Calculated properties

CdHgSe2 (space group #156) by DFT (PBE) -> volume 30 Å³ per atom
Cu2ZnTiS4 (space group Pmn21) by r2SCAN meta-GGA -> volume 19 Å³ per atom
LuTiSO6 (space group #149) by MACE-MPA-0 (machine-learned potential) -> volume 11 Å³ per atom
Li2FCl (space group #123) by PBE+D3(BJ) -> volume 13 Å³ per atom
Pt3NiSi4 (space group Cmc21), -2% biaxial strain in the (001) plane by DFT (PBEsol) -> volume 14 Å³ per atom
Al3P2As (space group Imm2) by DFT (PBE) -> volume 22 Å³ per atom
NbSeTe (space group #187) by PBE+D3(BJ) -> volume 23 Å³ per atom
La2FeTiS6 (space group Fm-3m) by PET-OMAD-S (machine-learned potential) -> volume 19 Å³ per atom
rutile vanadium dioxide (space group #136), initial structure: rutile by DFT (PBE) -> volume 10 Å³ per atom [measured: volume = 9.77 Å³/atom (diffraction)]
Ga3NP2 (space group #156) by r2SCAN meta-GGA -> volume 17 Å³ per atom
LiPO2 (space group #156) by SevenNet-0+D3(BJ) (machine-learned potential) -> volume 12 Å³ per atom
CrAl3O6 (space group #146), P = 1.5 GPa by PET-OMat-S (machine-learned potential) -> volume 9 Å³ per atom
CsRbPtI6 (space group F-43m) by r2SCAN meta-GGA -> volume 42 Å³ per atom
Tl2Ga2SeTe3 (space group #63) by DFT (PBEsol) -> volume 29 Å³ per atom
Pt2Ni2GeSi3 (space group Pm) by DFT (PBE) -> volume 14 Å³ per atom
AgO4I (space group #121) by PBE+D3(BJ) -> volume 16 Å³ per atom [measured: AgO4I (I41/a): volume = 14.51 Å³/atom (diffraction)]
Ni2GaSb (space group Pmn21), +2.4% biaxial strain in the (001) plane by DFT (PBE) -> volume 16 Å³ per atom
CdI2-type magnesium iodide, +1.6% equibiaxial strain in (0001) by DFT-LDA -> volume 33 Å³ per atom [measured: unstrained MgI2 (P-3m1): volume = 34.18 Å³/atom (150 K, diffraction)]
calcium nitride fluoride (Ca2NF) (space group #164) by DFT (PBE) -> volume 16 Å³ per atom
CoNiCuAl (space group #99) by DFT (PBEsol) -> volume 11 Å³ per atom
manganese(II) telluride (MnTe) (space group #194), +1.2% equibiaxial strain in (0001) by DFT (PBE) (remark: doubtful: it relaxed to a cell whose proportions differ from the given one's by over 8%) -> volume 24 Å³ per atom [measured: unstrained MnTe (Fm-3m): volume = 26.73 Å³/atom (diffraction)]
TaWSe2Te2 (space group #187) by PBE+D3(BJ) -> volume 22 Å³ per atom
Ru5Rh (space group #25), [100] axis strained uniaxially by +3% by DFT (PBE) -> volume 14 Å³ per atom
Al2ScN3 (space group P3m1), +3% uniaxial strain along [1-100] by PET-MAD-S 1.6 (machine-learned potential) -> volume 12 Å³ per atom
C40 CrSi2 (space group P6222) by DFT (PBEsol) -> volume 12 Å³ per atom [measured: volume = 12.02 Å³/atom (diffraction)]
gallium(III) phosphide (GaP) (space group #166), P = 8 GPa by GFN1-xTB (tight binding) -> volume 21 Å³ per atom [measured: GaP (F-43m) at ambient pressure: volume = 20.24 Å³/atom (diffraction)]
ScNiP (space group #216) by DFT-LDA -> volume 14 Å³ per atom
In4GaAs2Sb3 (space group #160), +3% equibiaxial strain in (001) by PET-OMat-S (machine-learned potential) -> volume 34 Å³ per atom
In2SeS (space group #187) by PBE+D3(BJ) -> volume 28 Å³ per atom
Zn4TeSeS2 (space group #8) by r2SCAN meta-GGA -> volume 22 Å³ per atom
Ga3AlAs2Bi2 (space group #6) by PET-MAD-S 1.6 (machine-learned potential) -> volume 27 Å³ per atom
AgCu4Al5 (space group C2/m), +1.2% uniaxial strain along [010] by DFT (PBE) -> volume 15 Å³ per atom